compound & symmetry & case & functional & remark & electron affinity [eV] & expt. \\
\hline
alpha-GeSe & Pnma & sheet, 1 layer & rVV10 & - & 3.55 & GeSe (Pnma): electron affinity 4.27 eV (ionisation energy less the band gap) \\
Li3Zn2SbO6 & C2/m & (010) surface, 9.0 Å film & DFT-LDA & - & 3.47 & - \\
InGa2Al3As6 & Cm & (010) surface, 6.1 Å film & HSE06@PBE & - & 4.75 & - \\
Sb2SeTe2 & R3m & sheet, 1 layer & r²SCAN+D3(BJ) & doubtful & 4.60 & - \\
cubic GeSe$_2$ (germanium(IV) selenide) & Pa-3, no. 205 & (110) slab, 9.6 Å film & r²SCAN & - & 4.01 & - \\
WMoTe4 & Cm & sheet, 1 layer & r²SCAN+rVV10 & - & 3.81 & - \\
Bi$_2$O$_2$Te (bismuth oxytelluride) & - & (101) film, about 8 Å thick (on the ordered crystal's own axes), with As for the outermost Bi & r²SCAN+D3(BJ) & - & 4.59 & - \\
brucite MgH2O2 & P-3m1 & sheet, 1 layer & PBE+D3(BJ) & - & 1.20 & - \\